Computed values

PBE predicts that NbRh [Pmma] has a total magnetic moment per atom of 0.00 μ_B/atom.

PBE against the same mixture gives ordered MoTe1.5Se0.5 [R3m, #160] (compare: mixture) a PBE decomposition energy E_d (compound minus competing-phase mixture) of 7 meV atom⁻¹.

a study of an altermagnet's splitting in HSE06 (with r2SCAN's k-mesh correction) gives NiSr2H5 [Pmn2_1, #31] (remark: from a coarse k-mesh) an average altermagnetic splitting ⟨ΔE⟩ from HSE06 of 0.049 eV.

rev-vdW-DF2 gives GaTe2Se4Cl3 [Cm, #8] a ΔH_f of -0.38 eV atom⁻¹.

Experiment gives CrO(OH) (bracewellite, Pnma) a density of 4.286 g/cm³ (calculated from X-ray cell). r2SCAN+rVV10 predicts that CrO(OH) [R3m] has a theoretical density of 4.13 g/cm3, an E_hull (compound itself excluded from the hull) of 19 meV atom⁻¹ and an E_coh of 4.91 eV atom⁻¹.

r²SCAN gives Co3S8 [R-3, #148] a theoretical density of 4.37 g/cm3, an E_hull (compound itself excluded from the hull) of 14 meV atom⁻¹, an E_coh of 3.80 eV atom⁻¹ and a D(E_F) of 0.18 per eV per atom.

r²SCAN predicts that Ta2CeCsO7 [P4/mmm, #123] has a shear modulus μ of 44 GPa and a Young's modulus of elasticity of 112 GPa.

Measurements on BeF2 (P6222) find a volume of 12.43 Å³/atom (diffraction). r²SCAN predicts that stishovite-type beryllium fluoride has a volume per atom of 7.5 Å^3/atom.

r²SCAN gives Li3Sc3Pt2Sn3 [Imm2] a volume per atom of 18.1 Å^3/atom.

an optimally tuned hybrid (PBE-based) predicts that Be3S2O8Cl2 [I-4, #82] has a min. direct gap minus E_g (optimally tuned hybrid DFT) of 0.07 eV, a tuned short-range Fock exchange fraction α of 49.8 % and a spread of the Wannier function used for tuning of 1.28 Å².

r2SCAN+U gives FeCo2SbO6 [R3, #146] a largest atom-resolved magnetic moment of 3.97 μ_B, a saturation magnetic polarisation J_s of 0.00 T and an energy by which FM order is favored over the best competing order of -30 meV per magnetic atom.

r2SCAN+rVV10 predicts that HgGeF6 [R-3, #148] has a theoretical density of 6.25 g/cm3 and an E_coh of 3.58 eV atom⁻¹.

r2SCAN+U gives MnCrO4H [Pm, #6] a total magnetic moment per atom of 0.00 μ_B/atom.

r2SCAN, on the structure from r2SCAN, of the electrons alone gives AlNbMoO7 [R3] a n_r2SCAN of 1.691 and a Δn (r2SCAN) of 0.095.

r²SCAN predicts that NiRh [I41/amd] has a total magnetic moment per atom of 0.83 μ_B/atom.

In experiments on YAl3(BO3)4 (R32), the volume is 9.03 Å³/atom (diffraction). r²SCAN predicts that YAB (YAl3(BO3)4) [R32] has a volume per atom of 9.0 Å^3/atom.